DFT results

At the optPBE-vdW level, monoclinic Zn6S5Te (space group Cm) (+2% uniaxial strain parallel to [010]) shows a theoretical smallest direct gap of 0.912 eV.
According to r²SCAN0, HfSiO4 (space group F-43m) has a theoretical smallest direct gap of 7.403 eV.
At the r²SCAN level, orthorhombic Ta2Nb2AsN3 (space group Pmm2) (ε_biax = -0.8% in the (001) plane) (remark: doubtful: the gap is so narrow that the bands may be crossed or inverted) shows a theoretical smallest direct gap of 0.625 eV.
At the HSE06 level, cubic Sr3SbBr3 (space group Pm-3m) (in the unit cell of Sr3AsBr3) shows a theoretical smallest direct gap of 2.040 eV.
According to HSE06, antiperovskite Sr3PbO (space group Pm-3m) (+1% biaxial strain in the (110) plane) has a theoretical smallest direct gap of 0.193 eV, an energy relative to the unstrained cell of 1.863 meV/atom and a mean in-plane stress, positive in tension of 1.064 GPa.
According to HSE06, orthorhombic InGaB2As4 (space group Amm2) (in the unit cell of InGaB2P4) (remark: doubtful) has a theoretical smallest direct gap of 0.702 eV.
At the MGGAC level, monoclinic CsTlTeSe4 (space group Cm) shows a theoretical smallest direct gap of 1.608 eV.
At the HISS level, rhombohedral Lu2PbI2 (space group R-3m) (ε_biax = -0.75% in the (0001) plane) shows a theoretical smallest direct gap of 1.252 eV.
According to sX-LDA, GaAl3N4 (space group P-4m2) has a theoretical smallest direct gap of 4.306 eV. In experiments on Al0.75Ga0.25N (alloy, wurtzite, P63mc), the band gap is 5.25 eV (film, 300 K, deep-UV photoluminescence).
At the WC level, rhombohedral Ba2AuAs (space group R-3m) shows a theoretical smallest direct gap of 0.557 eV.
At the HISS level, tetragonal K2Li2SeTe (space group P4mm) (+1.2% uniaxial strain parallel to [110]) shows a theoretical smallest direct gap of 3.599 eV, an energy relative to the unstrained cell of 0.489 meV/atom and a uniaxial stress, positive in tension of 0.477 GPa.
At the PBE0 level, Sc2In2AlN5 (space group R-3m) shows a theoretical smallest direct gap of 3.684 eV.
At the HSE06 level, orthorhombic Si4GeSn3 (space group Pmm2) (pressurized to 2 GPa) shows a theoretical smallest direct gap of 0.499 eV.
At the DD-r²SCANH level, monoclinic SrPbCdO2Cl2 (space group Cm) shows a theoretical smallest direct gap of 5.034 eV.
According to M06, TiGeO4 (space group I-4m2) (+2% biaxial strain in the (001) plane) has a theoretical smallest direct gap of 4.769 eV.
According to r²SCAN+D3(BJ)-ATM+SOC, BaCaBeSb2 (space group Cmc21) (+0.8% biaxial strain in the (100) plane) has a theoretical smallest direct gap of 0.586 eV.
According to PBEsol0+SOC, double perovskite Ba2ScTaO6 has a theoretical smallest direct gap of 5.318 eV. Measurements on Ba2ScTaO6 (Fm-3m) find a band gap of 4.66 eV (powder, diffuse reflectance).
According to N12-SX, hexagonal WMoS4 (space group P-6m2) (+4.5% biaxial strain in (0001), no Poisson relaxation) has a theoretical smallest direct gap of 1.415 eV. Experiment gives unstrained WMoS4 (alloy, P63/mmc) a smallest direct gap of 1.92 eV (80 K, reflectance).
According to DD-RSH-CAM, Cs3RbCu2P2 (space group Pm) has a theoretical smallest direct gap of 2.143 eV.
At the RS-DDH level, Na2Li2CaP2 (space group R-3m) (-2.4% uniaxial strain along [1-100], other dimensions held) shows a theoretical smallest direct gap of 2.172 eV.
According to DD-RSH-CAM, monoclinic Y2O3 (uniaxial ε_[100] = +2.25%, ε_⊥ = 0) has a theoretical smallest direct gap of 7.229 eV. Measurements on unstrained Y2O3 (Ia-3) find a band gap of 5.6 eV (approximate value).
At the HSE06 level, trigonal SrBaNI (space group P-3m1) shows a theoretical smallest direct gap of 2.005 eV.
At the TASK level, wurtsalt ZnZrN2 (space group P3m1) (ε_biax = -1.5% in the (0001) plane) shows a theoretical smallest direct gap of 3.340 eV.
At the PBEsol+D3(BJ) level, AgAlSe2 (space group P3m1) (-0.5% biaxial strain in the (0001) plane) shows a theoretical smallest direct gap of 0.886 eV. When unstrained AgAlSe2 (I-42d) is measured, the band gap is 2.55 eV.